Computed values

1. CdTl₄Sb₄Te (R3m): r2SCAN meta-GGA (remark: without LO-TO splitting) highest-frequency Γ mode without LO–TO splitting 155 cm⁻¹
2. RbAg₅ (P6/mmm): PET-MAD-S 1.6 (machine-learned potential) (remark: without LO-TO splitting) highest-frequency Γ mode without LO–TO splitting 171 cm⁻¹
3. CdRh₂In (Fm3̄m): DFT-LDA (remark: without LO-TO splitting) highest-frequency Γ mode without LO–TO splitting 201 cm⁻¹
4. zinc(II) sulfide (P3m1): DFT (PBEsol) (remark: without LO-TO splitting) highest-frequency Γ mode without LO–TO splitting 339 cm⁻¹ [experiment: ZnS (F-43m): highest zone-centre phonon = 276.9 cm⁻¹ (inelastic neutron scattering at room temperature)]
5. Hf₃Te₂ (I4/mmm), -0.75% (001) biaxial strain: rVV10 (remark: without LO-TO splitting) highest-frequency Γ mode without LO–TO splitting 162 cm⁻¹
6. CdHgZn₂Se₄ (P3m1): DFT (PBEsol) (remark: without LO-TO splitting) highest-frequency Γ mode without LO–TO splitting 224 cm⁻¹
7. Ti₂CSb (P6₃/mmc): r2SCAN meta-GGA (remark: without LO-TO splitting) highest-frequency Γ mode without LO–TO splitting 586 cm⁻¹
8. In₂C₃N₆ (C2/m): DFT (PBEsol) (remark: without LO-TO splitting) highest-frequency Γ mode without LO–TO splitting 2097 cm⁻¹